Calculated properties

| Crystal | Space group | System | Theory | Remark | Result | lab value |
|---|---|---|---|---|---|---|
| Al1 As1 Bi1 P1 | No. 9 | - | DFT (r2SCAN) | without LO-TO splitting | maximum zone-center phonon frequency (no LO-TO splitting) 416 cm^-1 | - |
| Sr2AlAsO6 | Fm-3m | +1% uniaxial strain along [111] | DFT (PBEsol) | doubtful | static relative permittivity 18.5 | - |
| Co2SiGe2 | P-3m1 | - | DFT (r2SCAN) | without LO-TO splitting | maximum zone-center phonon frequency (no LO-TO splitting) 329 cm^-1 | - |
| As2 Ga3 Li1 Te2 | No. 115 | - | DFT (PBEsol) | - | bulk elastic modulus 44 GPa | - |
| N | Cmcm | +1.5% uniaxial strain along [010] | B1WC | - | calculated minimum vertical band gap 9.246 eV | N2 (Pa-3): optical gap 8.5 eV (film, 6 K, VUV absorption) |
| AgPbTeF | P4/nmm | at 3 GPa | DFT (r2SCAN) | - | mean atomic volume 21.6 Å^3/atom | - |
| FeSi-type RuSi | P213 | -1.5% uniaxial strain along [001] | CHGNet 0.3.0 (machine-learned potential) | without LO-TO splitting | maximum zone-center phonon frequency (no LO-TO splitting) 209 cm^-1 | - |
| Fe2 Ti3 Zn1 | No. 123 | pressure: 7.5 GPa | DFT (r2SCAN) | - | a-axis lattice constant 2.928 Å; unit-cell parameter c 9.076 Å; theoretical density 6.842 g/cm3; average nearest-neighbor distance 2.539 Å; smallest first-neighbour distance of titanium 2.513 Å; maximum distance from Ti to its first-shell neighbors 2.928 Å | - |
| 2H-NbS2 | P63/mmc | +1% uniaxial strain along [11-20] | HSE06+D3(BJ) | - | density of states within about 0.2 eV of the Fermi energy 0.716 states/eV per atom; strain energy 1.173 meV per atom; uniaxial stress (tension positive) 1.850 GPa | - |
| Co1 Fe1 Pt2 | No. 123 | - | vdW-DF-cx | - | magnetization M 1.35 Bohr magnetons per atom | - |
| InGa2AlAs4 | Pmm2 | on the lattice of InGa2AlP4 | evGW0@PBEsol | - | calculated band-gap energy 1.56 eV | - |
| Ag1 Ca2 Zn1 | No. 123 | - | DFT (LDA) | - | mean atomic volume 22.6 Å^3/atom | - |
| K2 Na2 Te4 Ti1 | No. 21 | (100)-plane biaxial strain: +1% | DFT (PBEsol) | - | calculated minimum vertical band gap 1.181 eV | - |
| Ba2 Cd2 O2 Se1 Te1 | No. 156 | using the Ba2Zn2O2SeTe cell parameters | DFT (r2SCAN) | - | calculated band-gap energy 1.49 eV | - |
| Pb2 Se1 Te1 | No. 164 | - | DFT (LDA) | doubtful: it includes the strain energy of another functional's geometry | ΔHf -0.25 eV atom⁻¹ | - |
| MgRh2PtB | P4/mmm | - | SevenNet-l3i5 (machine-learned potential) | - | modulus of rigidity (Hill average) 45.05 GPa; Hill-averaged Young's modulus 125.2 GPa; C11 302.6 GPa; C12 121.4 GPa; C13 116.3 GPa; C33 387.7 GPa | - |